TiSSe, 2D sheet, biaxially strained in plane by +1.2% | BLYP (remark: doubtful) | electron affinity χ: 5.04 eV
SnPbHf2O6 in Amm2, (010) biaxial strain, ε∥ = +2%, ε⊥ = 0 | r2SCAN (remark: doubtful) | strain energy per atom: 10.35 meV per atom
AsSbSeTe2 in Imm2 | rev-vdW-DF2 | enthalpy of formation: -0.02 eV/atom
Li2Co3NbO8 in P63mc | PBE | directional harmonic mean hole mass ⟨1/mh*⟩⁻¹: 3.810 m0
scandium tantalate in I-4m2 | SevenNet-l3i5 (machine-learned potential) | bulk modulus K: 173 GPa
Hf3Ru2CoAs3 in Amm2, -0.75% biaxial strain in the (001) plane | PBE | lattice parameter a: 3.883 angstrom | unit cell dimension b: 11.29 angstrom | c: 6.472 angstrom | ρ: 11.96 g/cm^3 | average nearest-neighbor distance: 2.540 angstrom | minimum first-shell distance around Ru: 2.536 angstrom
ZrMoN2 in P-6m2 | r2SCAN | lattice parameter a: 2.983 angstrom | c: 5.699 angstrom | ρ: 8.136 g/cm^3 | average nearest-neighbor distance: 2.192 angstrom | minimum first-shell distance around Mo: 2.146 angstrom | largest Mo–ligand distance in the first coordination shell: 2.146 angstrom
ordered Ge0.5Si0.5O2 in Cmmm, uniaxial strain ε = -1.5% along [100] | PET-MAD-S 1.6+D3(BJ) (machine-learned potential) | volume: 8.4 Å³ per atom
ordered GaSb0.5As0.5 in P3m1 | r2SCAN+rVV10 | volume: 25.5 Å³ per atom
B3 magnesia, constrained to the ZnO lattice | HSE06 | calculated Eg^dir: 5.286 eV; vs experiment: unstrained MgO (rock-salt, Fm-3m): band gap 7.8 eV (approximate)
TaAs in P-6m2, -3% biaxial strain in the (0001) plane | PET-MAD-S 1.6 (machine-learned potential) (remark: without LO-TO splitting) | highest phonon wavenumber at q = 0 (without LO–TO splitting): 264 cm⁻¹; vs experiment: unstrained TaAs (non-centrosymmetric body-centred tetragonal, I41md): highest zone-centre phonon 260.9 cm⁻¹ (single crystal, 300 K, polarized Raman scattering)
Cs2LiSbBr6 in P4/mmm | PET-OMat-S (machine-learned potential) | G_VRH: 6.59 GPa | Hill Young's modulus EH: 16.95 GPa | elastic modulus C11: 39.16 GPa | elastic modulus C12: 8.46 GPa | elastic modulus C13: 6.92 GPa | elastic modulus C33: 12.82 GPa
CuPt-ordered In2SbAs in R3m, -1.2% biaxial strain in the (0001) plane | PET-OMat-S (machine-learned potential) | strain energy per atom: 2.591 meV per atom | avg. in-plane stress (+ = tension): -1.061 GPa
WMo3S3Se5 in P3m1 | HSEsol | calculated electronic band gap: 0.76 eV
YScAlN3 in P3m1 | LDA | lattice parameter a: 3.157 angstrom | c: 7.651 angstrom | ρ: 5.102 g/cm^3 | average nearest-neighbor distance: 2.194 angstrom | minimum first-shell distance around Y: 2.326 angstrom | largest Y–ligand distance in the first coordination shell: 2.327 angstrom
GaAlN2 in R3m | PET-OMat-S (machine-learned potential) | enthalpy of formation: -0.98 eV/atom
germanium-IV, (110) biaxial strain, ε∥ = +3%, ε⊥ = 0 | Tersoff (force field) | strain energy per atom: 18.62 meV per atom | avg. in-plane stress (+ = tension): 4.437 GPa
ZnCdGeSiO6 in R3 | r2SCAN (remark: doubtful) | directional harmonic mean hole mass ⟨1/mh*⟩⁻¹: 2.325 m0
WZ aluminum arsenide, (0001) biaxial strain, ε∥ = +3%, ε⊥ = 0 | CHGNet 0.3.0 (machine-learned potential) | softest optical mode frequency at q = 0 (negative if unstable): 32.17 cm⁻¹
VS2 in Pnnm | PBE | N(E) within ~0.2 eV of EF: 0.795 states/eV per atom | spin polarisation near the Fermi level: 17.27 % | largest atomic spin magnetic moment: 0.182 μ_B
TiSi2O6 in C222, -1.6% uniaxial strain along [010] | LDA | volume: 15.2 Å³ per atom
ordered Mg0.5Zn0.5O in R-3m | r2SCAN | lattice parameter a: 3.000 angstrom | c: 14.63 angstrom | ρ: 5.315 g/cm^3 | average nearest-neighbor distance: 2.107 angstrom
CaMgF4 in P4/mmm | PET-MAD-S 1.6 (machine-learned potential) | volume: 11.7 Å³ per atom
HfZrGe2O8 in P2, (100) in-plane biaxial strain of +0.5% | r2SCAN | strain energy per atom: 0.357 meV per atom | avg. in-plane stress (+ = tension): 1.096 GPa